Calculated properties

We ran r2SCAN meta-GGA on NaInRuH6 in P312 (remark: without LO-TO splitting) and found that its ω_max(Γ) is 1960 cm⁻¹.
We ran HSE06 hybrid DFT on ZnPb₂HgS₄ in No. 111 (fixed ZnCd₂HgS₄ cell) (remark: without LO-TO splitting) and found that its ω_max(Γ) is 365 cm⁻¹.
When rock salt InN (+6.75% shear deformation between [110] and [001]) is calculated with optB88-vdW (remark: without LO-TO splitting), the ω_max(Γ) is 255 cm⁻¹. In the lab, InN (F-43m) shows a highest zone-centre phonon of 457 cm⁻¹ (film, Raman scattering).
When Ti₃Pt₂Al in No. 123 is calculated with HSEsol (remark: without LO-TO splitting), the ω_max(Γ) is 333 cm⁻¹.
We ran PET-OMAD-S (machine-learned potential) on ZrGe in No. 63 (-3% equibiaxial strain in (001)) (remark: without LO-TO splitting) and found that its ω_max(Γ) is 275 cm⁻¹.
When Ca₃GaN₃ in No. 123 is calculated with DFT (PBEsol) (remark: without LO-TO splitting), the ω_max(Γ) is 802 cm⁻¹.
When La₃Y₃Zn₃AlGa₂ in No. 44 is calculated with MACE-MPA-0 (machine-learned potential) (remark: without LO-TO splitting), the ω_max(Γ) is 195 cm⁻¹.
When CoNiCuAl₂ in No. 156 (+4.5% shear deformation between [0001] and [1-100]) is calculated with HSE06 hybrid DFT (remark: without LO-TO splitting), the ω_max(Γ) is 397 cm⁻¹.